First-principles data

Measurements on PbSe (Fm-3m) at ambient pressure find a volume of 28.45 Å³/atom (120 K, diffraction). Within GGA-PBE, PbSe in Fm-3m (under an applied pressure of 4 GPa) is found to have an atomic volume of 27.8 A^3/atom. InGaSc2N4 in R3m (+3% biaxial strain in the (0001) plane) was studied in GGA-PBE, where its electron effective mass equals 0.18 m₀. Within GGA-PBE, CuInO$_{2}$ in P3m1 is found to have a density of states within about 0.2 eV of the Fermi energy of 0.448 states/eV per atom and a Fermi velocity averaged over the Fermi surface of 1.865 10⁵ m/s. Within r²SCAN, β-Fe$_{2}$PO$_{5}$ (uniaxial strain ε = -0.8% along [001]) is found to have a mean transverse normal strain of 0.222 %. Measurements on unstrained Si3N4 (amorphous) find a band gap of 5.0 eV (stoichiometric). Si$_{3}$N$_{4}$ in Fd-3m (lattice fixed to that of Ge$_{3}$N$_{4}$) was studied in GGA-PBE, where its calculated band gap equals 2.64 eV. Within MACE-MPA-0 (machine-learned potential), parkerite-type Pd$_{3}$Bi$_{2}$Se$_{2}$ (+2% (010) biaxial strain) is found to have a strain energy per atom of 4.321 meV/atom and a half-trace of the in-plane stress tensor (compression negative) of 1.424 GPa. Within GGA-PBEsol, ZrNbMoN$_{3}$ in P2$_{1}$/m (uniaxial strain ε = -1% along [001]) is found to have an atomic volume of 10.5 A^3/atom. Within RPBE, TaCrN2 in Pmm2 (on the lattice of TaWN2) is found to have a density of states within about 0.2 eV of the Fermi energy of 0.497 states/eV per atom, a Fermi velocity averaged over the Fermi surface of 1.877 10⁵ m/s, a spin polarization near the Fermi level of 77.67 % and a maximum atom-resolved spin moment of 1.184 μ_B. In experiments on Fe3Pt (Pm-3m), the saturation moment per atom is 2.15 μB. Within r²SCAN, L12 Fe$_{3}$Pt is found to have a total magnetic moment per atom of 2.27 μ_B/atom. PtNi$_{3}$Si$_{4}$ in Cmc2$_{1}$ (uniaxial strain ε = -1.6% along [010]) was studied in GGA-PBE, where its longest Ni–X distance (X = first-shell neighbor) equals 2.775 Å and its mean transverse normal strain equals 0.531 %. Within GGA-PBEsol, Hf3Ti2NbN6 in Amm2 is found to have a density of states within about 0.4 eV of the Fermi energy of 0.371 states/eV per atom. Within HSE, CePbGa$_{2}$O$_{6}$ in R32 (uniaxial strain ε = -2.25% along [0001]) is found to have a calculated minimum direct band gap of 1.393 eV. ScGe2SbTe5 in P3m1 (+1% biaxial strain in the (0001) plane) was studied in GGA-PBE, where its direction-averaged hole mass m$_{h}$ (harmonic mean) equals 0.125 m₀. Within GGA-PBEsol, TaSbO$_{5}$ in Pm is found to have a lattice constant a of 3.867 Å, a unit-cell edge length b of 3.834 Å, a lattice parameter c of 6.752 Å, a D$_{calc}$ of 6.578 g/cc and a ⟨d$_{NN}$⟩ of 1.924 Å. Within MACE-MPA-0 (machine-learned potential), Ag$_{2}$Cu$_{3}$PdSn$_{2}$ in Pm is found to have a bulk modulus B of 92 GPa. Within MACE-MPA-0 (machine-learned potential), pyrochlore Lu$_{2}$Zr$_{2}$O$_{7}$ in Fd-3m is found to have a G$_{Hill}$ of 87.08 GPa, an E$_{VRH}$ of 222.4 GPa, an elastic stiffness constant C$_{11}$ of 315.1 GPa, an elastic stiffness constant C$_{12}$ of 91.65 GPa, an elastic stiffness constant C$_{44}$ of 73.66 GPa and a Poisson's ratio (Hill) of 0.277. Within PET-OMat-S (machine-learned potential), GaTaCGe in P3m1 is found to have an enthalpy of formation of 0.54 eV/atom. Na$_{3}$CuI$_{4}$ in R-3m (under an applied pressure of 2 GPa) was studied in GGA-PBE, where its atomic volume equals 29.0 A^3/atom. Within GGA-PBEsol, LaYO3 in P3m1 (+3% biaxial strain in the (0001) plane, other dimensions held) is found to have a ⟨d$_{NN}$⟩ of 2.333 Å, a distance from lanthanum to the closest atom in its first coordination shell of 2.381 Å and a longest La–X distance (X = first-shell neighbor) of 2.622 Å. cubic K$_{2}$AgSbCl$_{6}$ was studied in GLLB-SC, where its calculated band gap equals 2.18 eV. Within GGA-PBEsol, ScIn$_{2}$Al$_{2}$N$_{5}$ in R3m is found to have a direction-averaged hole mass m$_{h}$ (harmonic mean) of 0.671 m₀. Co$_{3}$Cu$_{2}$ in P3m1 (-1% (0001) biaxial strain) was studied in GGA-PBEsol, where its density of states within about 0.2 eV of the Fermi energy equals 0.833 states/eV per atom, its spin polarization near the Fermi level equals -58.91 % and its maximum atom-resolved spin moment equals 1.596 μ_B. Within WC, ErTaC$_{2}$ in R-3m is found to have a total magnetic moment per atom of 0.69 μ_B/atom. Within GGA-PBE, Li2MnCl4 in Cmmm (on the lattice of Li2CoCl4) is found to have a total magnetic moment per atom of 0.71 μ_B/atom.